| formula | space group | case | theory | remark | result | lab value |
|---|---|---|---|---|---|---|
| Sb₂Se₂Te | R-3m, rhombohedral | Nb dopant on a Sb site (Nb_{Sb}), 1/14 substitution | DD-r2SCANH | doubtful | computed largest Eg near the Fermi energy 0.409 eV; computed energy separation between the highest filled and lowest empty states 0.409 eV | - |
| BaNiCu₂ | R-3m, rhombohedral | (11-20) surface, slab thickness = 8.3 Å | r2SCAN meta-GGA | - | surface energy per unit area 0.96 J/m2 | - |
| Hg₃S₂Te | Cc, monoclinic | (010) surface, slab thickness = 13.0 Å | DFT (PBEsol) | - | E_vac − E_CBM 4.84 eV | - |
| Hf5Ga2N3 | R-3m | neutral Ga-on-N antisite (site 1 of 2), 40-atom cell | r2SCAN meta-GGA | - | mean outward NN displacement Δr around the defect 0.182 Å; maximum host-atom displacement Δr_max 0.185 Å | - |
| hexagonal C40 TiSi₂ | - | - | HSE06 hybrid DFT | - | electronic DOS in a window of about ±0.4 eV centered on the Fermi energy 0.320 states/eV per atom | - |
| chalcopyrite ZnGeAs₂ | - | Pb dopant on a Ge site (Pb_{Ge}), 1/10 substitution | MACE-MPA-0 (machine-learned potential) | - | substitution energy 0.83 eV | - |
| MnCo2Sn | Fm-3m | Bi substituting for Sn, 1 in 8 | r2SCAN meta-GGA | doubtful | net spin magnetic moment per cell 42.1 Bohr magnetons | - |
| Ag₁₃In₃ | Amm2, orthorhombic | Si dopant on an In site (Si_{In}) (next to 11 Ag and 1 In), 1/6 substitution | r2SCAN meta-GGA | - | electronic DOS in a window of about ±0.4 eV centered on the Fermi energy 0.257 states/eV per atom | - |
| Rb₆Zr₃S₂F₁₆ | P1, triclinic | dopants on nearby sites | r2SCANh | doubtful: it includes the strain energy of another functional's geometry | defect–defect interaction energy (negative if attractive) -2.871 eV | - |
| Zn2Sn2SiGeO10 | C2 | - | DFT (PBEsol) | - | average volume per atom 12.8 Å3/atom | - |
| Ir₂Si | Pnma, orthorhombic | (001) surface, slab thickness = 15.3 Å | N12 | - | vacuum work function 4.81 eV | - |
| CsCu₂Cl₂I | P2₁/m, monoclinic | - | HSE06 hybrid DFT | - | minimum atomic pair distance r_min 2.366 Å | - |
| orthorhombic La₂CoO₄ | Cmce, orthorhombic | P dopant on an O site (P_{O}) (6-fold site), 1/16 substitution | HSE03 | doubtful | net spin magnetic moment per cell 9 Bohr magnetons | - |
| K₅H₃F₂ | C2/m, monoclinic | - | DFT (PBEsol) | - | bulk modulus B 21 GPa | - |
| Sr₂TiO₃F₂ | P4/nmm, tetragonal | (100) surface, slab thickness = 5.6 Å | DFT (PBEsol) | - | E_vac − E_CBM 2.69 eV | - |
| rhombohedral BiAlO₃ | - | Cr dopant on a Bi site (Cr_{Bi}), 1/8 substitution | HSE06 hybrid DFT | doubtful: it includes the strain energy of another functional's geometry | substitution energy -1.31 eV | - |
| ordered Ge₀.₆₂₅Si₀.₃₇₅ | Pm, monoclinic | Mn dopant on a Si site (Mn_{Si}) (site 2 of 3), 1/24 substitution | r2SCAN meta-GGA | doubtful: the moment doesn't fit the electron count, so bands are partly filled on this k-mesh | net spin magnetic moment per cell 3.5 Bohr magnetons; largest local magnetic moment (spin contribution) 3.819 Bohr magnetons | - |
| La₂Fe₂CoPtB₄ | C222, orthorhombic | - | SevenNet-l3i5 (machine-learned potential) | - | S-wave velocity of the polycrystalline material 2.518 km s⁻¹; Debye temperature ΘD from the average sound velocity 342.5 K | - |
| MgTi₂Ir₂ | P4/mbm, tetragonal | (101) surface, slab thickness = 10.9 Å | BEEF-vdW | - | vacuum work function 3.95 eV | - |
| TiHf₂NbC₄ | R3m, rhombohedral | (11-20) surface, slab thickness = 4.8 Å | r2SCAN meta-GGA | - | surface energy per unit area 3.79 J/m2 | - |
| La2PtAl | R3m | - | DFT (PBEsol) | - | Debye temperature ΘD from the average sound velocity 225.1 K | - |
| LiMgBN2 | I-4m2 | neutral Mg vacancy, 45-atom cell, from the pure elements | HSE06 hybrid DFT | doubtful: it includes the strain energy of another functional's geometry | energy of formation 7.54 eV | - |
| Sc₂Cu₃ | I4/mmm, tetragonal | - | r2SCAN meta-GGA | - | average volume per atom 15.7 Å3/atom | - |
| ScRhPtIn | I-4m2 | (100) surface, 12.8 Å film | optB88-vdW | - | electronic DOS in a window of about ±0.2 eV centered on the Fermi energy 0.440 states/eV per atom | - |
| ordered VSnS₁.₅Se₂.₅ | Cm, monoclinic | - | rVV10 | - | computed VBM–CBM gap 0.00 eV | - |
| Li₃SbS₄ | I-42m, tetragonal | W dopant on a Sb site (W_{Sb}), 1/8 substitution | evGW0@r2SCAN | - | computed largest Eg near the Fermi energy 2.669 eV; computed energy separation between the highest filled and lowest empty states 1.577 eV | - |
| TlHBr₂ | I4/mcm, tetragonal | (100) surface, slab thickness = 7.3 Å | TASK | - | E_vac − E_CBM 1.74 eV | - |
| Mg3Zn8Sn | P3m1 | neutral Zn vacancy (site 3 of 4), 36-atom cell, from the pure elements | vdW-DF3-opt1 | doubtful: it includes the strain energy of another functional's geometry | energy of formation 0.55 eV | - |
| In3Ga3PSb5 | Cm | - | MACE-MPA-0 (machine-learned potential) | - | bulk modulus B 47 GPa | - |
| kesterite Cu2ZnGeS4 | I-4 | Pb substituting for Zn, 1 in 5 | r2SCAN meta-GGA | - | unit cell dimension a 5.338 Å; lattice constant c 10.73 Å; average distance from the impurity site to the 4 nearest atoms 2.758 Å; ΔV_atom/V_atom 3.127 % | - |
| ReGe₅N₆O₃ | P1, triclinic | well-separated dopants | HSE06 hybrid DFT | - | unit cell dimension a 7.532 Å; b 7.654 Å; lattice constant c 7.850 Å; d_min(Re–Re) 5.101 Å | - |
| ordered Mg₀.₇₅Cd₀.₂₅Te | P-4m2, tetragonal | - | HSE06 hybrid DFT | - | computed largest Eg near the Fermi energy 2.716 eV; computed energy separation between the highest filled and lowest empty states 2.716 eV | Mg0.75Cd0.25Te (alloy, F-43m): band gap = 2.8 eV (film) |